Simulation summary

formula; symmetry; case; functional; remark; net magnetic moment [μB/atom]; experiment
fcc cobalt; -; -; PBE; -; 1.66; saturation moment per atom 1.7 μB (close-packed cubic)
monoclinic chromium thiophosphate; #12; -; LDA; -; 0.50; -
FeCl2; R-3m; sheet, 1 layer; rev-vdW-DF2; -; 1.33; -
Ni; Fm-3m; -; LDA; -; 0.62; saturation moment per atom 0.606 μB (at absolute zero)
rutile molybdenum dioxide; -; -; PBEsol; -; 0.65; -
NiFePdCo; P31m; -; r2SCAN; -; 1.50; Fe0.25Co0.25Ni0.25Pd0.25 (alloy, Fm-3m): saturation moment per atom 1.458 μB (50 K, isothermal magnetization curve)
orthorhombic ordered TiTa0.5Nb0.5O4; #71; -; PBEsol; -; 0.08; -
(110) L10 FeNi surface; -; 3.5 Å film; AM05; -; 1.79; -
(100) tetragonal CaMnSn surface; #129; 11.1 Å film; r2SCAN; not the ground state; 1.43; -
(11-20) alpha-manganese(II) telluride surface; #194; 8.4 Å film; PBE; not the ground state; 2.13; -
(110) cubic NbMn2Al surface; #225; 4.2 Å film; PBE; -; 0.86; -
Ti2Zn; -; (001)-oriented film, about 11 Å thick, with Hf for the outermost Ti; r2SCAN; -; 0.12; -
trigonal chromium trichloride; #153; -; LDA; -; 0.75; CrCl3 (rhombohedral low-temperature phase, R-3): saturation moment per atom 0.75 μB (in a saturating field, 2 K, magnetization)
ordered Ti0.5Zr0.5; -; (100)-oriented film, about 8 Å thick ({11-20} on the underlying hexagonal axes), with Ga for the outermost Ti; PBEsol; -; 0.11; -
cubic MnZn; #221; -; LDA; -; 1.47; -
Ni3Fe; -; (111)-oriented film, about 8 Å thick; PBE; -; 1.19; -
L12 MnPt3; -; -; revPBE; -; 1.06; saturation moment per atom 1.01 μB
TiZr2NbO8; Pmmm; -; rSCAN; -; 0.04; -
alpha-iron; -; -; WC; -; 2.14; saturation moment per atom 2.2 μB (bcc)
(010) monoclinic MnSbS2Br surface; #12; 5.7 Å film; PBEsol; -; 0.93; -
(001) cubic manganese(II) selenide surface; #225; 10.2 Å film; LDA; -; 1.95; -
rhombohedral RhCo; #166; -; PBE; -; 1.21; -
(110) half-Heusler NiMnSb surface; -; 4.1 Å film; LDA; -; 1.34; -
(0001) ilmenite-type nickel(II) titanate surface; -; 18.1 Å film; PBEsol; -; 0.39; -
(100) C38-type manganese aluminum germanide surface; -; 9.6 Å film; r2SCAN; -; 0.89; -
(100) tetragonal TiNbO4 surface; #119; 5.9 Å film; PBE; -; 0.06; -
(001) B20 manganese monogermanide surface; -; 9.2 Å film; LDA; -; 0.79; -
Fe2Ni; P-3m1; (10-10) surface, 10.1 Å film; PW91; -; 1.94; -
CoFe; Pm-3m; -; LDA; -; 2.18; net moment 2.42 μB/atom (at room temperature, by vibrating sample magnetometry, on an annealed powder)
hexagonal MnCoGe2; #191; -; r2SCAN; -; 0.49; -
FeIn2S4; Fd-3m; -; PBE; -; 0.57; -
trigonal CrGeTe2; #164; -; LDA; -; 1.00; -